First-principles data

r2SCAN+D3(BJ) predicts that NbMoS4 (space group R3m) (+3% shear strain between [11-20] and [1-100]) has an electronic density of states near the Fermi level (within about 0.2 eV) of 0.436 states/eV per atom, a strain energy per atom of 3.696 meV/atom and a τ of 2.145 GPa.

DFT-PBEsol predicts that VNbGe2 (space group P-6m2) (at 5 GPa) has an electronic density of states near the Fermi level (within about 0.2 eV) of 0.999 states/eV per atom, a mean Fermi speed of 2.335 10⁵ m/s, a spin polarization ratio near the Fermi energy of 50.69 % and a largest single-site spin moment (m_max) of 1.387 μ_B.

DFT (LDA) gives CrTi5 (space group Cmmm, no. 65) an electronic density of states near the Fermi level (within about 0.2 eV) of 1.328 states/eV per atom.

Experimentally, unstrained Co2B (I4/mcm) has an ordered moment of 0.81 μB (single crystal, for Co, magnetometry). DFT-HSE06 predicts that dicobalt boride (space group I4/mcm, no. 140) (+1.2% (001) biaxial strain) has an electronic density of states near the Fermi level (within about 0.2 eV) of 0.268 states/eV per atom, a spin polarization ratio near the Fermi energy of -11.45 % and a largest single-site spin moment (m_max) of 1.725 μ_B.

SCAN predicts that CuCsF4 (space group P4/mmm, no. 123) has an electronic density of states near the Fermi level (within about 0.2 eV) of 0.227 states/eV per atom.

DFT (LDA) gives W5Ta4 (space group I4/mmm, no. 139) an electronic density of states near the Fermi level (within about 0.2 eV) of 0.522 states/eV per atom.

r2SCAN-L predicts that BiNb2S6 (space group C2/m, no. 12) (-0.5% (001) biaxial strain) has an electronic density of states near the Fermi level (within about 0.2 eV) of 0.152 states/eV per atom.

DFT-PBEsol predicts that AlFe3Mn2 (space group P4/mmm, no. 123) has an electronic density of states near the Fermi level (within about 0.2 eV) of 1.092 states/eV per atom, a spin polarization ratio near the Fermi energy of 74.55 % and a largest single-site spin moment (m_max) of 1.762 μ_B.